Computed values

Task: estimate the r²SCAN+rVV10 result for Sc3Sb2 (space group P4/nmm).
Answer: elongation of the equilibrium morphology 1, ECS flatness 1.236, relative area of the most exposed facet family in the Wulff construction 56 %, ⟨γ⟩_Wulff 0.94 J/m², nanoparticle formation energy (size 5 nm) -0.804 eV per atom and sphericity of the equilibrium crystal shape 0.87

Q: What does derived from HSE06, and from the study of doping limits (r²SCAN, against HSE06's band edges) give for Mg8ZnN6 (space group P63/mcm, No. 193)?
A: The Fermi energy range ΔE_F between the two doping limits is 2.33 eV.

Task: estimate the hybrid DFT (HSE06) result for Cu2MgIn2S5 (space group Cm, No. 8).
Answer: computed min. direct gap 1.26 eV and computed electronic band gap E_g with SOC included 1.25 eV

Task: estimate the DFT (r2SCAN) result for Hf2GaC (space group P63/mmc, No. 194).
Answer: formation energy from the elements -0.86 eV per atom

Task: estimate the r²SCAN+rVV10 result for Ta2Te (space group P4/nmm).
Answer: magnetic moment 0.00 μB per atom

Task: estimate the G0W0@r²SCAN result for Ba2SmInSe5 (space group Cmc21, No. 36) (against: water) (remark: 4f levels left out).
Answer: computed E_g^G₀W₀ 2.43 eV

Q: What does hybrid DFT (HSE06) give for LiAg7Al8O16 (space group P-6m2, No. 187)?
A: The magnetic moment is 0.00 μB per atom.

Q: What does DFT (r2SCAN) give for Gd2Ni7 (space group R-3m, No. 166)?
A: The bulk modulus B is 146 GPa.

Q: What does r²SCAN, against HSE06's band edges give for substitutional Sb on the Te site (SbTe) in B3 BeTe?
A: The acceptor transition level relative to the valence band maximum is 0.69 eV and the trap depth of the deepest defect level, relative to the nearest band edge is 0.69 eV.

Task: estimate the r²SCAN+rVV10 result for Cu2HgSnTe3Se (space group Cm, No. 8).
Answer: bulk modulus B 54 GPa

Task: estimate the G0W0@r²SCAN result for Sr2CeMnO6 (space group P21/c, No. 14) (start: r²SCAN).
Answer: r2SCAN+G0W0 band gap 3.69 eV, minimum spin-conserving direct band gap (r2SCAN+G0W0) 3.75 eV, energy separation between spin-up and spin-down conduction band edges from one-shot GW on r2SCAN 0.00 eV and spin splitting ΔE_VBM (G₀W₀/r²SCAN) 0.00 eV

Task: estimate the r²SCAN, for its lowest face result for Ba3Ir2Zn7 (space group I4/mmm).
Answer: surface energy 0.38 J/m² and work function Φ 3.02 eV

Measurements on MgWO4 (P2/c) find a bulk modulus of 160 GPa (wolframite, powder, high-pressure x-ray diffraction).
Task: estimate the DFT (r2SCAN) result for huanzalaite (MgWO4).
Answer: bulk modulus B 150 GPa

Q: What does r²SCAN+D4 give for Hf3S2 (space group I4/mmm, No. 139)?
A: The density ρ is 10.68 g/cm3, the energy relative to the most stable decomposition products is 111 meV/atom and the electronic DOS g(E_F) is 0.29 per eV per atom.

In experiments on BaZnSnS4 (Fdd2), the density is 4.019 g/cm³ (orthorhombic, calculated from X-ray cell).
Q: What does r²SCAN+rVV10 give for BaZnSnS4 (space group Fdd2, No. 43)?
A: The density ρ is 4.03 g/cm3, the energy relative to the most stable decomposition products is 10 meV/atom and the cohesive energy is 4.06 eV per atom.

Task: estimate the DFT (r2SCAN) result for a neutral Au monovacancy (VAu) in BaAu (space group Pnma, No. 62).
Answer: vacancy-induced Δμ_tot 0.00 Bohr magnetons

Experimentally, TaB (Cmcm) has a work function of 2.89 eV.
Task: estimate the DFT (r2SCAN) result for the (041) surface plane of CrB-type TaB.
Answer: E_vac − E_F 4.65 eV

In the lab, Pb2OF2 (P42/nmc) shows a density of 8.16 g/cm³ (single crystal, measured density).
Q: What does hybrid DFT (HSE06) give for Pb2OF2 (space group P42/nmc, No. 137)?
A: The computed min. direct gap is 4.16 eV, the computed electronic band gap E_g with SOC included is 3.85 eV, the density ρ is 7.83 g/cm3 and the energy relative to the most stable decomposition products is -13 meV/atom.

Task: estimate the DFT (r2SCAN) result for a neutral N monovacancy (VN) in Ca2Fe2Ge2N (space group C2/m, No. 12).
Answer: vacancy-induced Δμ_tot 0.00 Bohr magnetons

Q: What does DFT (r2SCAN) give for the (01-15) surface plane of Nb7Rh6 (space group R-3m, No. 166)?
A: The E_vac − E_F is 4.25 eV.

Task: estimate the r²SCAN+U result for Tl3MnO4 (space group P63, No. 173).
Answer: magnetic moment 0.25 μB per atom

Q: What does r²SCAN+rVV10 give for Nb2PdSn (space group Fm-3m)?
A: The formation energy from the elements is -0.05 eV per atom.

Task: estimate the DD-RSH-CAM result for BaTm2ZnO5 (space group Pnma) (remark: 4f levels left out).
Answer: computed excess of the smallest direct bandgap over the fundamental bandgap at the DD-RSH-CAM level 0.00 eV

In experiments on SnWO4 (Pnna), the band gap is 1.7 eV (α (orthorhombic), indirect, approximate).
Task: estimate the GW (G0W0@r²SCAN) result for SnWO4 (space group Pnna) (start: r²SCAN).
Answer: computed energy band gap 2.94 eV

Task: estimate the DFT (r2SCAN) result for the (110) surface of In5As3S3 (space group Pmm2).
Answer: E_ad (intact CH4, r2SCAN) -0.15 eV

Task: estimate the DFT (r2SCAN) result for Ba2Ag12In7 (space group P-6, No. 174).
Answer: cell volume per atom 22.5 Å³/atom

Task: estimate the hybrid DFT (HSE06) result for ZnInGeAs3 (space group Cm, No. 8).
Answer: computed energy band gap 0.31 eV

Task: estimate the DFT (r2SCAN) result for Sr24Nb15O60(AsO4) (space group R3m, No. 160).
Answer: cell volume per atom 15.6 Å³/atom

Q: What does hybrid DFT (HSE06) give for O3-NaScO2?
A: The computed min. direct gap is 6.55 eV.

Q: What does the study of doping limits (r²SCAN, against HSE06's band edges) give for double perovskite Sr2CaMoO6?
A: The E_CBM − E_pin for n-type doping is -0.57 eV and the p-type Fermi level limit above E_v is 1.72 eV.

Task: estimate the r²SCAN+rVV10 result for BaAgPb4 (space group Cmcm) (remark: with spin-orbit coupling).
Answer: energy relative to the most stable decomposition products 55 meV/atom

Q: What does DFT (r2SCAN) give for the (331) surface plane of LiRuIn2 (space group Fm-3m, No. 225)?
A: The specific surface energy is 1.01 J/m².